First-principles data

Boltzmann equation in r2SCAN gives aluminum telluride (Al₂Te₃) (Cc) a fraction of the phonon thermal conductivity carried by interband tunneling at 300 K (r2SCAN BTE) of 1.59 %, a κ_L,max/κ_L,min at 300 K (r2SCAN, BTE) of 1.59, a minimum over directions of the lattice thermal conductivity κ_l at 300 K from r2SCAN Boltzmann transport of 2.68 W/(m·K), an average phonon linewidth-to-frequency ratio at 300 K from the Boltzmann transport equation with r2SCAN of 0.85 % and a κ_l,avg (300 K, phonon BTE, r2SCAN) of 3.27 W/(m·K). Boltzmann equation in PET-OMat, on a structure that the potential relaxed and DFT didn't gives Gd₃ScO₆ (Ia-3) (temperature: 300) (remark: without scattering by spins) a κ_L along b at 300 K (BTE, MLIP) of 5.11 W/(m·K) and a κ_L along c at 300 K (MLIP-BTE) of 5.11 W/(m·K). r2SCAN meta-GGA predicts that Sr₃Au₁₁ (Immm) has a mean atomic volume of 22.3 Å³/atom. r2SCAN meta-GGA predicts that Sr₅Cr₂N₇ (P-1) has a high-frequency dielectric constant ε_∞ of 5.70, a lowest Γ-point optical vibrational wavenumber of 86 cm⁻¹, a highest phonon frequency at Γ with the non-analytical term correction of 877 cm⁻¹, a frequency of the softest polar mode of 89 cm⁻¹ and a zero-frequency birefringence of 0.542. r2SCAN meta-GGA predicts that Ba₆PtAg (C2) has a shear modulus of 5 GPa and a tensile modulus of 14 GPa. r2SCAN+rVV10 predicts that the (11-23) surface of In3S (R-3m) has an E_vac − E_F of 3.91 eV. an index that was given by hand predicts that Sr₄Te₃ (R-3m) (gap: HSE06) (remark: with an index that was given by hand) has a reticle-induced offset in best focus between two pitches of 11.6 nm, a layer thickness d (OD = 3, λ = 193 nm) of 66 nm, an image contrast of the mask's dense lines of 94.2 %, a film refractive index at 193 nm of 1.15 and a thin-film extinction coefficient (k) at λ = 193 nm of 1.69. r2SCAN+rVV10 gives BeAu₂SiTe₄ (I-4) a ΔH_f of -0.09 eV per atom. r2SCAN meta-GGA gives MgCdSn₂P₄ (I-4) a shear modulus of 30 GPa and a tensile modulus of 79 GPa. perturbation theory (r2SCAN) predicts that AgCd₂InS₄ (Pmn2₁) (temperature: 600, bands: hse06, carriers: holes, doping: 19) has a high-frequency dielectric constant ε_∞ used in the AMSET calculation of 5.9. r2SCAN meta-GGA gives alpha-neodymium metaborate a bulk modulus B_0 of 136 GPa. r2SCAN+rVV10 gives In3SbTe3 (Cm) a bulk modulus B_0 of 27 GPa. r2SCAN meta-GGA gives In₂HfS₃ (P2₁/m) a net magnetization of 0.00 μB/atom. r2SCAN meta-GGA gives L21 Co₂FeGa a ΔH_f of -0.25 eV per atom. Experimentally, Co2FeGa (Fm-3m) has a formation enthalpy of -103.2 kJ/mol, or -0.2674 eV/atom (powder, 298 K, high-temperature direct synthesis calorimetry). r2SCAN with the gap of HSE06, with independent particles gives Mg₃ZnTe₄ (I-42m) a max. principal RI (λ = 1550 nm) of 2.39. linear response in r2SCAN gives KSrNb₂O₆ (P4/mmm) (spin-orbit: if heavy) a total EPC strength of 0.25. r2SCAN meta-GGA gives an AgCuCdSnS₄(001) slab (I-4) (remark: may be polar) a surface energy σ of 0.98 J/m². r2SCAN+rVV10 predicts that CaIrSn (Pnma) has a ΔH_f of -0.64 eV per atom. r2SCAN+rVV10 gives FeAsSe (P21/c) a BTE-calculated LTC along the a axis at 300 K using r2SCAN of 27.14 W/(m·K), a κ_ph(300 K) parallel to b from the Peierls–Boltzmann equation at the r²SCAN level of 27.08 W/(m·K), a κ_L along c at 300 K (r2SCAN-BTE) of 27.87 W/(m·K), a mean free path above which phonons carry half of the heat at 300 K (Boltzmann transport, r²SCAN) of 73.9 nm, a mean κ_lat at 300 K with no phonon–isotope scattering (r2SCAN phonon BTE) of 28.83 W/(m·K) and a four-phonon scattering rate of heat-carrying phonons normalized to their total rate at 300 K (Boltzmann equation, r2SCAN functional) of 3.1 %. vdW-DF3-opt2 gives Rb₂N₂Cl (C2/m) a ΔH_f of -0.99 eV per atom. r2SCAN meta-GGA predicts that a NaSrAs(10-10) slab (P-62m) has a surface energy σ of 0.75 J/m². Boltzmann equation in r2SCAN, with B's mass set to 190 predicts that CeOs4B4 (P42/n) (temperature: 300, mass of: B, mass: 190.0) (remark: without scattering by electrons or spins) has a directionally averaged κ_L at 300 K from the r2SCAN phonon BTE with one element's mass altered of 5.64 W/(m·K), a maximum directional κ_L at 300 K from the r2SCAN phonon Boltzmann transport equation with one element's mass modified of 7.19 W/(m·K), a lattice thermal conductivity along the least conductive direction at 300 K (BTE, r2SCAN, one element's atomic mass modified) of 4.87 W/(m·K), a κ_L,max/κ_L,min at 300 K (r²SCAN, BTE, mass of one element modified) of 1.48, an isotopically pure average lattice thermal conductivity at 300 K (r2SCAN, BTE, one element's mass changed) of 5.88 W/(m·K) and an a-axis lattice thermal conductivity κ_lat at 300 K with mass substitution on one element (r2SCAN, phonon BTE) of 4.87 W/(m·K). r2SCAN+U predicts that a SrCaMnO₄(110) slab (I4mm) has a surface energy σ of 1.12 J/m². r2SCAN meta-GGA predicts that Er₃Cu₄Ge₄ (Immm) has a ΔH_f of -0.69 eV per atom.